Computed values

- TaMoCN (P3m1), (11-20) surface plane, film thickness 8.7 Å: PBEsol work function 3.98 eV
- Si3CSn2 (Imm2), (0 1 0) surface plane, film thickness 11.8 Å: r2SCAN work function 4.42 eV
- WSTe (P63mc), two-dimensional structure, layer count 4: HSEsol (remark: doubtful) work function 3.08 eV
- ZrGa3 (I4/mmm), (100) surface, 7.8 Å film: r2SCAN work function 4.27 eV
- L12 ScAl3, (1 1 1) surface plane, film thickness 14.1 Å: PBEsol work function 4.36 eV
- CuSb2GaSe5 (P3m1), sheet, 1 layer: PBE (remark: doubtful) work function 4.53 eV
- graphite (C) (P63/mmc), two-dimensional structure, 1L: r²SCAN+rVV10 work function 4.26 eV; vs measured: C (P63/mmc): work function 4.8 eV (film, 7 layers, Kelvin probe force microscopy in ultra-high vacuum)
- CoCuAl2 (P4/mmm), (1 1 0) surface plane, film thickness 6.1 Å: vdW-DF-cx work function 4.83 eV
- fcc Rh, (1 1 0) surface plane, film thickness 8.0 Å: r2SCAN work function 4.40 eV; vs measured: work function 4.8 eV ((110) face)
- Pt3S2Se4 (Cm), (010) surface, 7.4 Å film: LDA work function 5.31 eV
- B2 MgLa (Pm-3m), (1 1 0) surface plane, film thickness 11.2 Å: PBE work function 3.12 eV
- Ti (Fm-3m), (110) surface, 5.7 Å film: PBEsol work function 3.42 eV; vs measured: Ti (P63/mmc): work function 4.09 eV (mean of literature values)